2H-silver aluminate, +1.5% biaxial strain in the (11-20) plane, other dimensions held by GGA-PBEsol (remark: without LO-TO splitting) -> highest zone-center phonon 755 cm⁻¹; vs experiment: unstrained AgAlO2 (3-layer polytype, R-3m): highest zone-centre phonon 711 cm⁻¹ (powder, Raman)
AlGaYN<sub>3</sub> (P6<sub>3</sub>mc) by PET-MAD-S 1.6 (machine-learned potential) (remark: without LO-TO splitting) -> highest zone-center phonon 773 cm⁻¹
Fe<sub>2</sub>RuIrSr<sub>2</sub>Si<sub>4</sub> (C222) by GGA-PBEsol (remark: without LO-TO splitting) -> highest zone-center phonon 445 cm⁻¹
AlTiHf<sub>2</sub> (Fm-3m) by GGA-PBEsol (remark: without LO-TO splitting) -> highest zone-center phonon 273 cm⁻¹
Mg<sub>2</sub>BaAs<sub>2</sub>O<sub>8</sub> (R-3), at 4.5 GPa by GGA-PBEsol (remark: without LO-TO splitting) -> highest zone-center phonon 896 cm⁻¹
AlTlPAs (R3m) by PET-OMAD-S (machine-learned potential) (remark: without LO-TO splitting) -> highest zone-center phonon 402 cm⁻¹
ZnSnTe<sub>2</sub> (R3m), at 1 GPa by r²SCAN+rVV10 (remark: without LO-TO splitting) -> highest zone-center phonon 206 cm⁻¹
Sc6GaN7 (R-3) by GGA-PBEsol (remark: without LO-TO splitting) -> highest zone-center phonon 596 cm⁻¹
GaZnCd<sub>4</sub> (P4/mmm) by GGA-PBEsol (remark: without LO-TO splitting) -> highest zone-center phonon 142 cm⁻¹
ordered MgS<sub>0.4</sub>Se<sub>0.6</sub> (Imm2) by r²SCAN (remark: without LO-TO splitting) -> highest zone-center phonon 368 cm⁻¹
HgCu<sub>2</sub>GeSe<sub>2</sub>Te<sub>2</sub> (Fmm2), +1.6% biaxial strain in the (010) plane, other dimensions held by r²SCAN (remark: without LO-TO splitting) -> highest zone-center phonon 230 cm⁻¹
ordered Ba<sub>0.5</sub>Ca<sub>0.5</sub>PdO<sub>3</sub> (Amm2) by r²SCAN (remark: without LO-TO splitting) -> highest zone-center phonon 636 cm⁻¹
L12 Rh<sub>3</sub>Ta (Pm-3m), -2.4% uniaxial strain along [110] by LDA (remark: without LO-TO splitting) -> highest zone-center phonon 260 cm⁻¹
ordered Hf<sub>0.5</sub>Zr<sub>1.5</sub>Zn (P4mm), on the lattice of HfZr3Cu2 by PET-OMat-S (machine-learned potential) (remark: without LO-TO splitting) -> highest zone-center phonon 206 cm⁻¹
1T-tantalum disulfide by rVV10 (remark: without LO-TO splitting) -> highest zone-center phonon 360 cm⁻¹; vs experiment: TaS2 (2H, P63/mmc): highest zone-centre phonon 400 cm⁻¹ (Raman spectroscopy)
GeSbSe<sub>3</sub> (R-3) by r²SCAN+D3(BJ) (remark: without LO-TO splitting) -> highest zone-center phonon 324 cm⁻¹
zinc-blende beryllium selenide, at 20 GPa by r²SCAN (remark: without LO-TO splitting) -> highest zone-center phonon 632 cm⁻¹; vs experiment: BeSe (F-43m): highest zone-centre phonon 501 cm⁻¹ (film, Raman scattering)
ZnPtSi (P4/nmm) by GGA-PBEsol (remark: without LO-TO splitting) -> highest zone-center phonon 341 cm⁻¹
Ni<sub>3</sub>Ru (I4/mmm) by GGA-PBEsol (remark: without LO-TO splitting) -> highest zone-center phonon 288 cm⁻¹
β-molybdenum disilicide, +2.4% biaxial strain in the (10-10) plane, other dimensions held by BEEF-vdW (remark: without LO-TO splitting) -> highest zone-center phonon 377 cm⁻¹; vs experiment: unstrained MoSi2 (I4/mmm): highest zone-centre phonon 440 cm⁻¹ (Raman scattering)
SnTi<sub>4</sub>N<sub>2</sub>O (P-6m2) by PET-OMat-S (machine-learned potential) (remark: without LO-TO splitting) -> highest zone-center phonon 609 cm⁻¹
Sn7C (Pm), +5.4% shear strain between [001] and [010] by SevenNet-l3i5 (machine-learned potential) (remark: without LO-TO splitting) -> highest zone-center phonon 390 cm⁻¹
AlAuS<sub>2</sub> (R-3m) by PET-OMat-S+D3(BJ) (machine-learned potential) (remark: without LO-TO splitting) -> highest zone-center phonon 473 cm⁻¹
CoTa<sub>2</sub> (I4/mcm) by MACE-MPA-0 (machine-learned potential) (remark: without LO-TO splitting) -> highest zone-center phonon 237 cm⁻¹
PbCoFeMo (F-43m) by GGA-PBEsol (remark: without LO-TO splitting) -> highest zone-center phonon 193 cm⁻¹
SnNiNb (F-43m), at 4.5 GPa by HSE12s (remark: without LO-TO splitting) -> highest zone-center phonon 237 cm⁻¹
InGa2BP4 (R3m), +0.5% biaxial strain in the (0001) plane by GGA-PBEsol (remark: without LO-TO splitting) -> highest zone-center phonon 708 cm⁻¹
Mo<sub>4</sub>WTa (Cmmm), -1% biaxial strain in the (010) plane by r²SCAN (remark: without LO-TO splitting) -> highest zone-center phonon 287 cm⁻¹
HfPdGa2 (P4/mmm) by SevenNet-0 (machine-learned potential) (remark: without LO-TO splitting) -> highest zone-center phonon 162 cm⁻¹
Pb<sub>2</sub>SnSe<sub>3</sub> (P-3m1) by HSE06 (remark: without LO-TO splitting) -> highest zone-center phonon 156 cm⁻¹
AgCsPo (P4/nmm), +2% biaxial strain in the (001) plane by LDA (remark: without LO-TO splitting) -> highest zone-center phonon 95 cm⁻¹
Hg<sub>3</sub>PbTe<sub>4</sub> (P-43m) by PET-MAD-S 1.6 (machine-learned potential) (remark: without LO-TO splitting) -> highest zone-center phonon 122 cm⁻¹